Calculated properties

Crystal; Symmetry; Case; Method; Remark; Result; expt.
K₂TeBr₄; I4/mmm, No. 139; -; PET-MAD-S 1.6 (machine-learned potential); -; "elastic stiffness constant C44 4.23 GPa; ν (Hill average) 0.279; polycrystalline longitudinal sound velocity 2.421 km/s; polycrystalline shear wave velocity 1.341 km/s; θD from elastic constants 134.6 K"; -
CdHgSe₂; P4/mmm, No. 123; -; r2SCAN+SOC; doubtful; alloy formation enthalpy from the Fm3̄m parent compounds CdSe and HgSe 5.424 meV/atom; -
Y₃PdAg₂; P4/mmm, No. 123; under 1.5 GPa pressure; rev-vdW-DF2; -; volume 22 Å³/atom; -
lead diselenide; I4/mcm, No. 140; under uniaxial strain of -1.5% in the [100] direction; r2SCAN meta-GGA; -; "unit-cell parameter c 7.820 Å; density 7.420 g/cm3; mean nearest-neighbor separation 2.644 Å; shortest Se nearest-neighbour distance 2.377 Å; maximum distance from Se to its first-shell neighbors 2.377 Å; avg. transverse strain εT 0.681 %"; unstrained PbSe2 (I4/mcm): a = 6.427, c = 7.703 Å (powder X-ray diffraction)
ZrNbV2Ge2; P4mm; -; HSE06 hybrid DFT; -; formation enthalpy -0.7 eV atom⁻¹; -
W₂Ta₃; C2/m, No. 12; -; r2SCAN meta-GGA; without LO-TO splitting; ω_max(Γ) 184 cm-1; -
TaC₂; P6/mmm, No. 191; -; rev-vdW-DF2; -; formation enthalpy 1.3 eV atom⁻¹; -
Ni₃Zn₂Al; Cmmm, No. 65; -; PET-OMat-S (machine-learned potential); -; bulk modulus B0 152 GPa; -
VMoSi₃Ge; Cm, No. 8; +4.5% equibiaxial strain in (100); PET-MAD-S 1.6 (machine-learned potential); -; lowest zone-center optical phonon frequency (negative if imaginary) 144.6 cm-1; -
Ga3AlPAs3; P3m1; +2% biaxial strain in the (0001) plane; PET-OMat-S+D3(BJ) (machine-learned potential); -; "E(ε) − E(0) 8.947 meV/atom; mean in-plane normal stress in the tension-positive convention 3.119 GPa"; -
Al2ZrO5; Cmcm; +1% biaxial strain in the (001) plane, other dimensions held; OFR2; -; "E(ε) − E(0) 2.703 meV/atom; mean in-plane normal stress in the tension-positive convention 4.175 GPa"; -
MoAs; P-6m2; -; N12; -; "density of states N(E) averaged over approximately EF ± 0.2 eV 0.430 states/eV per atom; average Fermi velocity 5.705 10⁵ m/s"; -
Cs₅F₄Cl; C2/m, No. 12; under +3.38% shear between [100] and [010]; DFT (PBEsol); -; "lowest zone-center optical phonon frequency (negative if imaginary) 30.38 cm-1; relative permittivity εr (electronic contribution, averaged over directions) 2.464; long-wavelength refractive index n∞ averaged over polarisation directions 1.570"; -
InGaSTe; P3̄m1, No. 164; -; PET-MAD-S 1.6+D3(BJ) (machine-learned potential); -; formation enthalpy -0.5 eV atom⁻¹; -
GaAl2BP4; R3m; +1.2% biaxial strain in the (0001) plane; HSE06 hybrid DFT; -; computed Eg 1.7 eV; -
Ag₂CrInO₄; C2/m, No. 12; -; r2SCAN0; not the ground state; magnetization M 0.0 μB per atom; -